formula	space group	method	theoretical band gap [eV]	experiment
AuInCl4 (gold indium chloride)	C2/c, monoclinic	HSE06	2.83	-
LaPI	C2/m	r²SCAN+rVV10	0.51	-
elpasolite Cs2NaScBr6	Fm-3m	GW (G0W0@r²SCAN)	6.18	-
zinc-blende SrO	-	r2SCAN	2.89	SrO (phase not stated): band gap 5.7 eV (indirect, approximate)
K4Ag(CO3)2F2	Cmce, orthorhombic	r2SCAN	0.00	-
LiAuI4 (lithium gold iodide)	Pc, monoclinic	optB86b-vdW	0.42	-
Na2S (sodium sulfide)	Pmm2, orthorhombic	r2SCAN	1.69	-
KPt2Sn2	R-3m	rev-vdW-DF2	0.00	-
BeFeF4	Cmcm	PBE	0.48	-
Ba2NH	R-3m, rhombohedral	r²SCANh	1.94	-
Li2CaGeO4	I-42m, tetragonal	HSE06	6.21	-
Ba2Al2ThO7 (barium aluminum thorium oxide)	C2/c, monoclinic	r2SCAN	4.59	-
RbLiB2O4	P21, monoclinic	DD-r²SCANH with spin-orbit coupling	8.26	-
Cu2TiO3 (copper titanium oxide)	C2/m, monoclinic	HSE06	2.22	-
K4MgSb2 (potassium magnesium antimonide)	R-3m, rhombohedral	HSE06	1.15	-
Li12BaSr4 intermetallic	P-6m2, hexagonal	r2SCAN	0.00	-
Zn3Al2Sb2Te3	Imm2, orthorhombic	r²SCAN+rVV10	1.80	-
ScBeP (scandium beryllium phosphide)	P63/mmc, hexagonal	r2SCAN	0.00	-
KCu3S2 (potassium copper sulfide)	C2/m, monoclinic	HSE06	1.53	band gap 1.46 eV (powder, UV-vis absorption)
Rb7V2Cl11 (rubidium vanadium chloride)	C2/m, monoclinic	r²SCAN+U	3.34	-
MgMnSn	P4/nmm	HSE06	0.00	-
ordered Mg0.8Cd0.2Te	R3m, rhombohedral	HSE06	2.56	-
MnSbF8	Pbam	r²SCAN+U+rVV10	2.83	-
Cs3YF6 (cesium yttrium fluoride)	P-1, triclinic	DD-r²SCANH with spin-orbit coupling	11.38	-